Simulation summary

* orthorhombic SnGeO₄ in Immm: MACE-MPA-0 (machine-learned potential) energy of formation -1.76 eV/atom
* orthorhombic MgZnGeO₄ in Imma: GGA-PBE energy of formation -1.92 eV/atom
* monoclinic In₅GaAl₄P₁₀ in Pm: TPSS (remark: doubtful: it includes the strain energy of another functional's geometry) energy of formation -0.36 eV/atom
* ferroelectric LN in R3c: GGA-PBEsol energy of formation -2.63 eV/atom; vs lab value: formation enthalpy -1338 kJ/mol
* orthorhombic HfNiSi₂ in Pmn2₁: SevenNet-0 (machine-learned potential) energy of formation -0.60 eV/atom
* GeSi13 in R3m: SevenNet-0 (machine-learned potential) energy of formation 0.00 eV/atom
* orthorhombic titanium(II) selenide (TiSe) in Pnma: PW91 (remark: doubtful: it includes the strain energy of another functional's geometry) energy of formation -1.14 eV/atom; vs lab value: TiSe (phase not stated): formation enthalpy -222 kJ/mol, or -1.15 eV/atom (298.15 K, provisional value, uncertainty 42 kJ/mol, phase homogeneity range uncertain, calorimetry)
* MnBi2Se2Te2 in R3m: MACE-MPA-0+D3(BJ) (machine-learned potential) energy of formation -0.34 eV/atom
* orthorhombic Ga₃AsP₂ in Cmc2₁: GGA-PBEsol energy of formation -0.36 eV/atom
* BaEuTi2O6 in I-42m: LDA energy of formation -3.53 eV/atom
* hexagonal MgMn₆Sn₆ in P6/mmm: r2SCAN+rVV10 (remark: doubtful: it includes the strain energy of another functional's geometry) energy of formation -0.08 eV/atom
* monoclinic WMo₃SeTe₇ in Pm, isolated sheet, 1 layer: vdW-DF-cx (remark: doubtful: it includes the strain energy of another functional's geometry) energy of formation -0.13 eV/atom
* monoclinic ScGaYAlN₄ in Pm: r²SCAN energy of formation -1.39 eV/atom
* monoclinic Mo₂ReS₅Se in Cm: PBE+D3(BJ) energy of formation -0.76 eV/atom
* monoclinic Bi₂Sb₂Se₃Te₂S in Cm: r2SCAN+D4 (remark: doubtful: it includes the strain energy of another functional's geometry) energy of formation -0.27 eV/atom
* hexagonal MoPI in P6₃mc: r²SCAN (remark: doubtful: it includes the strain energy of another functional's geometry) energy of formation 0.00 eV/atom
* Ge₂SeS, isolated sheet: GGA-PBEsol (remark: doubtful: it includes the strain energy of another functional's geometry) energy of formation -0.19 eV/atom
* wurtzite AlP in P63mc: LDA (remark: doubtful: it includes the strain energy of another functional's geometry) energy of formation -0.60 eV/atom; vs lab value: AlP (F-43m): formation enthalpy -39.8 kcal/mol (298 K)
* FeNiSn2 in P6/mmm: GGA-PBE energy of formation -0.10 eV/atom
* WMoS4 in Cm: r2SCAN+rVV10 (remark: doubtful: it includes the strain energy of another functional's geometry) energy of formation -1.01 eV/atom
* orthorhombic TiNbGe₄ in F222: GGA-PBE energy of formation -0.38 eV/atom
* hexagonal Ge₃C in P6₃mc: LDA (remark: doubtful: it includes the strain energy of another functional's geometry) energy of formation 0.60 eV/atom
* vacancy-ordered double perovskite cesium titanium(IV) chloride: PET-MAD-S 1.6 (machine-learned potential) energy of formation -2.17 eV/atom; vs lab value: formation enthalpy -1797 kJ/mol
* rhombohedral BaYbPBr in R3m: PET-OMat-S (machine-learned potential) (remark: doubtful: it relaxed to a cell whose proportions differ from the given one's by over 8%) energy of formation -1.47 eV/atom
* orthorhombic CoFe in Imma: SevenNet-l3i5 (machine-learned potential) energy of formation -0.08 eV/atom
* monoclinic W₂MoGeSi₅ in Cm: r²SCAN energy of formation -0.28 eV/atom
* monoclinic BaZrAl₄Si₂Ge₂ in P2/m: vdW-DF-C09 energy of formation -0.26 eV/atom
* orthorhombic GaAlAs₂ in Pmn2₁: GGA-PBEsol energy of formation -0.37 eV/atom
* trigonal Ti₂VCN₂ in P3m1: GGA-PBEsol energy of formation -1.42 eV/atom
* monoclinic hafnium dioxide: GGA-PBEsol (remark: doubtful: it includes the strain energy of another functional's geometry) energy of formation -3.56 eV/atom; vs lab value: formation enthalpy -1145 kJ/mol (298 K, Barin thermochemical tables)
* monoclinic MgZnCl₄ in C2/m: PBE+D3(BJ) energy of formation -1.59 eV/atom
* monoclinic Ga₄AlAsP₂Sb₂ in Cm: PET-OMAD-S+D3(BJ) (machine-learned potential) energy of formation -0.21 eV/atom